First-principles data

Task: estimate the HISS result for Ta₂Si [I4/mcm, tetragonal] (-1.6% uniaxial strain along [100]).
Answer: average volume per atom 15.8 Å^3/atom

Q: What does r2SCAN+D3(BJ) give for V₄ZnAlC₂ [P6̄m2, hexagonal]?
A: The average volume per atom is 11.6 Å^3/atom.

Task: estimate the GGA-PBEsol result for Ga₃Al₅PAs₇ [R3m, rhombohedral] (at 4.5 GPa).
Answer: average volume per atom 21.3 Å^3/atom

Q: What does GGA-PBEsol give for K2SrCd2Te4 [C2/m] (-0.8% biaxial strain in the (010) plane)?
A: The average volume per atom is 34.8 Å^3/atom.

Task: estimate the GGA-PBEsol result for Rh2Pt3Cu2 [R3m] (at 8 GPa).
Answer: average volume per atom 13.3 Å^3/atom

Task: estimate the r²SCAN result for Fe₇Ni [Pmmm, orthorhombic] (-1.5% biaxial strain in the (001) plane).
Answer: average volume per atom 11.4 Å^3/atom

Task: estimate the BEEF-vdW result for LiNbO3-type ZnSnO₃ (+0.75% biaxial strain in the (11-20) plane).
Answer: average volume per atom 12.0 Å^3/atom

Q: What does GGA-PBEsol give for CoNiInSb [Pmn2₁, orthorhombic]?
A: The average volume per atom is 15.7 Å^3/atom.

Q: What does r²SCAN give for HfTa₄C₃N [Cm, monoclinic]?
A: The average volume per atom is 12.3 Å^3/atom.

Task: estimate the MEAM (force field) result for Cr3Si-type V₃Pt (-3% uniaxial strain along [111]).
Answer: average volume per atom 13.9 Å^3/atom
In the lab, unstrained V3Pt (Pm-3n) shows a volume of 13.95 Å³/atom (diffraction).

Task: estimate the GGA-PBEsol result for Lu2VNiO6 [R-3] (remark: doubtful).
Answer: average volume per atom 10.8 Å^3/atom

Task: estimate the r²SCAN result for LaY5Sc2O12 [P1] (at 3 GPa).
Answer: average volume per atom 14.2 Å^3/atom